DFT results

hybrid DFT (HSE06) run on Bi4Ir4TeS3 [R3] finished: computed direct band gap = 1.488 eV, 50th-percentile optical transition energy = 3.699 eV
LAK run on Cd3Au4Nb2 [P-3m1], keeping the Zr2Au4Cd3 lattice finished: D(E) averaged from about 0.2 eV below to about 0.2 eV above E_F = 0.546 states/eV per atom
HSE06+D3(BJ) run on C2CuN2Se2 [C2/m], under an applied pressure of 0.5 GPa finished: cell volume per atom = 17.2 Å3/atom
Stillinger-Weber (force field) run on Hg4Cd2S3Se3 [Cm] finished: cell volume per atom = 26.5 Å3/atom
DFT (r2SCAN) run on CuNCO [Cm], +3.6% strain along [010], no Poisson relaxation finished: computed direct band gap = 2.805 eV
PET-OMat-S (machine-learned potential) run on V4Ta5 [I4/mmm] finished: frequency of the lowest Γ-point optical mode (negative values denote imaginary frequencies) = 76.70 cm⁻¹
PET-MAD-S 1.6 (machine-learned potential) run on AlAuSc2 [P4/mmm], keeping the Sc2AuIn lattice finished: arithmetic mean of the Voigt and Reuss shear moduli = 33.17 GPa, Young's modulus (Voigt–Reuss–Hill average) = 85.07 GPa, single-crystal elastic constant C11 = 100.2 GPa, single-crystal elastic constant C12 = 43.24 GPa, single-crystal elastic constant C13 = 54.33 GPa, single-crystal elastic constant C33 = 82.57 GPa
WC run on SrPtP6 [C2/m] finished: computed direct band gap = 0.766 eV
HISS run on N-Nb2O5 [C2/m], -2% biaxial strain in the (001) plane finished: computed band gap E_g = 4.03 eV [observed: unstrained Nb2O5 (U3O8 type): band gap 3.3 eV]
PBEsol+DMFT run on Al4NiPtRu2 [P4mm] finished: computed band gap E_g = 0.00 eV
AM05 run on TiBaP2 [Cmcm] finished: cell volume per atom = 23.6 Å3/atom
DFT-PBEsol run on GaAgU [P63/mmc] finished: cell volume per atom = 18.7 Å3/atom
r2SCAN+rVV10 run on Si2SbTe2Se [Pm] finished: D(E) averaged from about 0.4 eV below to about 0.4 eV above E_F = 0.224 states/eV per atom
optB88-vdW run on ordered Ta0.5Nb0.5Ir3 [P-6m2] finished: D(E) averaged from about 0.2 eV below to about 0.2 eV above E_F = 0.366 states/eV per atom
mBJ run on perovskite MnTlF3, +1% uniaxial strain parallel to [001] (remark: doubtful) finished: effective mass of electrons = 0.53 m_e
MACE-MPA-0 (machine-learned potential) run on In2CoSi2 [C2/m] finished: cell volume per atom = 17.4 Å3/atom
DFT (r2SCAN) run on Ga2CoHf6 [P-62m], under an applied pressure of 16 GPa finished: R(589 nm) = 49.14 %, refractive index at 589 nm = 3.260, refractive index at 193 nm = 1.806
PET-OMAD-S (machine-learned potential) run on ZnHgMg2Te4 [Cm] finished: ΔH_f = -0.53 eV/atom
DFT-PBEsol run on RbN3 [R-3m] finished: effective mass of electrons = 0.97 m_e
r2SCAN+D3(BJ) run on CdBi2S4 [R-3m], +1.5% uniaxial strain along [1-100] finished: directionally averaged hole effective mass (harmonic mean) = 1.429 m_e, E_strained − E_unstrained = 1.244 meV atom⁻¹, tension-positive uniaxial stress = 1.137 GPa
PET-OMat-S+D3(BJ) (machine-learned potential) run on Ga6YAs7 [R3m] (remark: without LO-TO splitting) finished: top zone-centre optical mode = 276 cm⁻¹
SevenNet-l3i5 (machine-learned potential) run on T′-phase CuLa2O4 finished: cell volume per atom = 14.6 Å3/atom [observed: CuLa2O4 (Cmce): volume 13.58 Å³/atom (diffraction)]
DFT-PBEsol run on SnAu4Ba [F-43m] finished: cell volume per atom = 21.7 Å3/atom
DFT (r2SCAN) run on TaW6Nb [P4/mmm] finished: cell volume per atom = 16.3 Å3/atom